{"formula": "Ga₂In₆Te₃Se₅", "sg": "Pm", "case": "+2% biaxial strain in the (001) plane", "xc": "r²SCAN+D3(BJ)", "cell length a [Å]": 7.194, "lattice constant b [Å]": 4.141, "lattice parameter c [Å]": 16.91, "calculated density [g cm⁻³]": 5.294, "mean distance to the closest neighbouring atom [Å]": 2.651, "shortest Ga–X distance (X in the first shell) [Å]": 2.522}
{"formula": "AlGa₂PAs₂", "sg": "I4̄m2", "case": "-1.2% biaxial strain in the (100) plane", "xc": "PBEsol", "remark": "doubtful", "average high-frequency dielectric constant": 11.18, "mean long-wavelength refractive index": 3.343}
{"formula": "Al₃GaO₆", "sg": "Cm", "case": "+2% biaxial strain in the (100) plane, other dimensions held", "xc": "LDA", "calculated E_gap [eV]": 3.13, "experimental value": "Al3GaO6 (alloy, R-3c): band gap 7.88 eV (film, XPS energy-loss onset)"}
{"formula": "NiPtGe₂", "sg": "Pmn2₁", "case": "+2% uniaxial strain along [001]", "xc": "PET-OMat-S (machine-learned potential)", "volume [A^3/atom]": 15.6}
{"formula": "Al₃GaAs₄", "sg": "P2/m", "case": "+2% biaxial strain in the (100) plane", "xc": "SevenNet-l3i5 (machine-learned potential)", "volume [A^3/atom]": 19.3}
{"formula": "InB₅N₃Sb₃", "sg": "C2", "xc": "PBE+D3(BJ)", "calculated density [g cm⁻³]": 4.276, "mean distance to the closest neighbouring atom [Å]": 1.726, "cell length a [Å]": 8.916, "lattice constant b [Å]": 5.117, "lattice parameter c [Å]": 9.916, "∠(a, c) of the conventional cell [degrees]": 98.42}
{"formula": "AlYN₂", "sg": "R3̄m", "xc": "PBE", "low-frequency dielectric constant": 36.9}
{"formula": "Na₅Cl₃I₂", "sg": "C2/m", "xc": "PBE", "shortest Na–X distance (X in the first shell) [Å]": 2.791, "d_max from Na to its first coordination shell [Å]": 3.285}
{"formula": "Nb5N6", "sg": "P63/mcm", "case": "+3% biaxial strain in the (0001) plane, other dimensions held", "xc": "r2SCAN", "electronic density of states near the Fermi level (within about 0.4 eV) [states/eV per atom]": 0.332, "energy relative to the unstrained structure [meV atom⁻¹]": 39.62, "half-trace of the in-plane stress tensor (compression negative) [GPa]": 18.09}
{"formula": "InI3", "sg": "P21/c", "xc": "PET-OMAD-S+D3(BJ) (machine-learned potential)", "volume [A^3/atom]": 37.3}
{"formula": "InSc₂N₃", "sg": "P3̄m1", "case": "-1% uniaxial strain along [0001]", "xc": "r2SCAN", "remark": "doubtful", "m_h* (harmonic average over directions) [mₑ]": 0.414}
{"formula": "Ca₄PBiO", "sg": "I4mm", "xc": "PBE", "remark": "without LO-TO splitting", "ω_max(Γ) [cm⁻¹]": 353}
{"formula": "Mo₃WTe₈", "sg": "Pmm2", "xc": "rev-vdW-DF2", "remark": "doubtful", "effective mass of electrons [mₑ]": 0.48}
{"formula": "Zr4NbN5", "sg": "R-3m", "xc": "PET-OMAD-S (machine-learned potential)", "lowest optical-branch frequency at the BZ center (negative for an imaginary mode) [cm⁻¹]": 108.2}
{"formula": "YHF", "sg": "F4̄3m", "case": "at 12 GPa", "xc": "MACE-MPA-0 (machine-learned potential)", "remark": "without LO-TO splitting", "ω_max(Γ) [cm⁻¹]": 990}
{"formula": "Ga₂Sb₂Se₃Te₃", "sg": "C2/m", "xc": "PBEsol", "calculated density [g cm⁻³]": 6.208, "mean distance to the closest neighbouring atom [Å]": 2.718, "cell length a [Å]": 19.82, "lattice constant b [Å]": 3.948, "lattice parameter c [Å]": 6.871, "∠(a, c) of the conventional cell [degrees]": 93.65}